Calculated properties

According to PBEsol, Al5PAsSb3 (Imm2) has a calculated lowest direct band-gap energy E_dir of 0.894 eV.

According to HSE06, delafossite ScCuO2 (R-3m) has a calculated lowest direct band-gap energy E_dir of 3.684 eV. In experiments on ScCuO2 (R-3m), the optical gap is 3.88 eV (3-layer polytype, powder, UV-vis absorption spectra).

At the HSE06 level, the (11-20) surface of InSnBr3 (R3c) (15.9 Å film) shows a calculated lowest direct band-gap energy E_dir of 2.586 eV.

According to GW (G₀W₀@r2SCAN), Sc2S3 (P-3m1) has a calculated lowest direct band-gap energy E_dir of 3.908 eV. As measured, Sc2S3 (Fddd) has an optical gap of 2.53 eV (at an unstated temperature, by diffuse reflectance, on a powder).

At the HSE12+SOC level, a (010)-oriented surface of Li2NbO3 (C2/m) (film thickness 4.4 Å) shows a calculated lowest direct band-gap energy E_dir of 4.208 eV.

According to BEEF-vdW, a (100)-oriented surface of KHSe3 (P-1) (film thickness 18.9 Å) has a calculated lowest direct band-gap energy E_dir of 1.143 eV.

According to r2SCAN+SOC, Ca2SnTe3 (P-3m1) has a calculated lowest direct band-gap energy E_dir of 1.386 eV.

According to vdW-DF3-opt1, a (001)-oriented surface of KMnO4 (Pnma) (film thickness 11.1 Å) has a calculated lowest direct band-gap energy E_dir of 2.131 eV.

According to HSEsol, MgCd2Hg2S5 (Imm2) has a calculated lowest direct band-gap energy E_dir of 1.417 eV and a directionally averaged hole effective mass (harmonic mean) of 0.386 m₀.

At the r²SCAN level, a (100)-oriented surface of FrNa2P (Pmmn) (film thickness 5.0 Å) shows a calculated lowest direct band-gap energy E_dir of 0.600 eV.

At the r2SCAN-L level, ZrPbO4 (I41/a) shows a calculated lowest direct band-gap energy E_dir of 1.930 eV.

At the HSE06 level, the (100) surface of Si2CGe (C2) (17.2 Å film) shows a calculated lowest direct band-gap energy E_dir of 0.986 eV.

At the WC level, the (11-20) surface of SrCu2Se2 (P-3m1) (8.2 Å film) shows a calculated lowest direct band-gap energy E_dir of 0.791 eV.

At the HSE06 level, a (001)-oriented surface of NaP (P2_12_12_1) (film thickness 5.0 Å) shows a calculated lowest direct band-gap energy E_dir of 1.788 eV.

At the r2SCAN+D3(BJ) level, a (010)-oriented surface of RbHS (P2_1/m) (film thickness 15.1 Å) shows a calculated lowest direct band-gap energy E_dir of 3.595 eV.

According to r²SCAN, the (110) surface of La2OSe2 (Cmc21) (12.0 Å film) has a calculated lowest direct band-gap energy E_dir of 2.056 eV.

According to r²SCAN, InGaSSe (Pmn2_1) (remark: doubtful: it relaxed to a cell whose proportions differ from the given one's by over 8%) has a calculated lowest direct band-gap energy E_dir of 2.133 eV.

At the HISS+SOC level, a (101)-oriented surface of Sc2Sb (P4/nmm) (film thickness 7.3 Å) (remark: doubtful) shows a calculated lowest direct band-gap energy E_dir of 0.333 eV.

At the N12-SX level, a (100)-oriented slab of BaCuSF (≈8 Å thick, F → H substitution at the outermost F sites) shows a calculated lowest direct band-gap energy E_dir of 2.736 eV.

According to HSE06, a (11-20)-oriented surface of HgZn2S3 (R3m) (film thickness 5.8 Å) has a calculated lowest direct band-gap energy E_dir of 2.938 eV.

According to HSE06, the (010) surface of CuSnSbSe3 (P21/m) (10.0 Å film) has a calculated lowest direct band-gap energy E_dir of 1.051 eV.

At the r²SCAN level, a (11-20)-oriented surface of CdSnS2 (P6_3mc) (film thickness 9.9 Å) shows a calculated lowest direct band-gap energy E_dir of 1.811 eV.

According to HISS+SOC, Pb2CdSTe2 (P-3m1) has a calculated lowest direct band-gap energy E_dir of 0.797 eV.

According to r²SCAN, a (010)-oriented surface of GaAl4P2Sb3 (Cm) (film thickness 6.2 Å) has a calculated lowest direct band-gap energy E_dir of 0.697 eV.